DFT results

r²SCANh run on BeCaLi2N2 (P2_1/c) finished: computed band-gap energy = 1.85 eV
DFT (PBE) run on AuAgCs2Br6 (I4/mmm) finished: formation energy per atom = -0.94 eV per atom
r²SCAN+D4 run on C2HNBr3 (P-1) finished: formation energy per atom = 0.09 eV per atom
r²SCAN+rVV10 run on NbCu2KSe4 (Ama2) finished: volume per atom = 25.3 Å³/atom; vs lab value: volume = 25.42 Å³/atom (diffraction)